First-principles data

Crystal & Symmetry & System & Theory & Remark & Result & expt. \\
\hline
Hf2ZrNbO8 & R3m & on the lattice of Hf2ZrGeO8 & r2SCAN+D3(BJ)-ATM & - & calculated bandgap energy 0.0 eV & - \\
orthorhombic TiSiO$_{4}$ & Cmmm & - & WC & - & directional harmonic mean hole mass ⟨1/m$_{h}$*⟩⁻¹ 1.841 m0 & - \\
tetragonal EuOs$_{4}$B$_{4}$ & P4$_{2}$/n & - & PBE+U & - & net spin moment 0.7 μB per atom & - \\
Sc4AsN3 & Cm & - & LDA & - & CBM effective mass 0.75 m0 & - \\
rhombohedral RhCo$_{4}$ & R$\bar{3}$m & ε_[0001] = +0.5%, uniaxial & PBEsol & - & a-axis lattice constant 2.528 angstrom; lattice constant c 30.51 angstrom; mass density 9.991 g/cc; avg. NN distance r$_{NN}$ 2.452 angstrom; minimum distance from Co to its nearest neighbors 2.433 angstrom; longest Co–X distance (X = first-shell neighbor) 2.593 angstrom & - \\
W6GaAl & Pm-3 & - & PBEsol & - & atomic volume 15 Å^3/atom & - \\
trigonal Ga$_{2}$AlAs$_{3}$ & P3m1 & (0001) plane strained biaxially by +2.4%, remaining dimensions unchanged & PET-OMAD-S+D3(BJ) (machine-learned potential) & - & elastic strain energy 13.06 meV atom⁻¹; mean biaxial stress (tension positive) 3.729 GPa & - \\
orthorhombic Sn$_{2}$CGe & Pmn2$_{1}$ & at a pressure of 3 GPa & PBEsol & - & N(E) within ~0.2 eV of E$_{F}$ 0.090 states/eV per atom & - \\
trigonal Se & - & -2.25% [11$\bar{2}$0] uniaxial strain, lateral dimensions fixed & revPBE+D3 & - & calculated minimum vertical band gap 0.512 eV & unstrained Se (P3221): smallest direct gap 1.95 eV (at an unstated temperature) \\
tetragonal SrBaTi$_{2}$O$_{6}$ & P4/mmm & - & PET-OMat-S (machine-learned potential) & - & atomic volume 13 Å^3/atom & - \\
NbMoTe$_{4}$ & - & freestanding sheet & PBE & - & avg. NN distance r$_{NN}$ 2.757 angstrom; thickness between the outermost atoms 3.824 angstrom; a-axis lattice constant 3.600 angstrom; unit-cell parameter b 6.220 angstrom; avg. NN distance at the Nb site (6 neighbors) 2.805 angstrom & - \\
tetragonal Cs$_{2}$CuAsF$_{6}$ & P4/mmm & - & PBEsol & doubtful & elastic constant C$_{44}$ 18.04 GPa; Poisson's ratio (Voigt–Reuss–Hill average) 0.302; longitudinal wave velocity of the polycrystalline aggregate 3.536 km/s; transverse acoustic velocity v$_{T}$ in polycrystalline form 1.883 km/s; Debye temperature from elastic constants 241.0 K & - \\
monoclinic InGa$_{4}$AlN$_{6}$ & Cm & biaxial ε$_{∥}$ = -1%, (010) plane & PBEsol & - & atomic volume 12 Å^3/atom & - \\
KCoMo2O8 & C2/m & - & r²SCAN & - & highest spin magnetic moment among all atomic sites 3.100 Bohr magnetons & - \\
CuPt-ordered In2PAs & R3m & +1% uniaxial strain along [0001], other dimensions held & PET-OMAD-S (machine-learned potential) & - & frequency of the lowest Γ-point optical mode (negative values denote imaginary frequencies) 48.45 1/cm & - \\
monoclinic TiRuO$_{4}$ & P2$_{1}$/c & - & MACE-MPA-0 (machine-learned potential) & - & bulk modulus 246 GPa & - \\
monoclinic Th$_{2}$N$_{2}$BrCl & P2$_{1}$/m & biaxial ε$_{∥}$ = -3%, (001) plane & MACE-MPA-0 (machine-learned potential) & - & elastic strain energy 16.61 meV atom⁻¹; mean biaxial stress (tension positive) -4.322 GPa & - \\
hexagonal Hf$_{9}$MoCr$_{3}$Mn & P6$_{3}$/mmc & - & PBE & - & highest spin magnetic moment among all atomic sites 0.490 Bohr magnetons & - \\
tetragonal In$_{5}$AlAs$_{6}$ & P$\bar{4}$m2 & - & PBEsol & - & formation enthalpy -0.2 eV/atom & - \\
RhCuAl2 & Fm-3m & - & PET-OMat-S (machine-learned potential) & - & bulk modulus 152 GPa & - \\
GeSSe & - & freestanding sheet & PBEsol & doubtful: the gap is so narrow that the bands may be crossed or inverted & calculated bandgap energy 0.0 eV & - \\
hexagonal Os & P6$_{3}$/mmc & - & rev-vdW-DF2 & - & frequency of the lowest Γ-point optical mode (negative values denote imaginary frequencies) 164.9 1/cm & - \\
Al2InN3 & P-3m1 & - & PBE & - & atomic volume 10 Å^3/atom & - \\
Bi2Sb4Te9 & - & sheet & rSCAN & - & CBM depth below vacuum 4.4 eV & - \\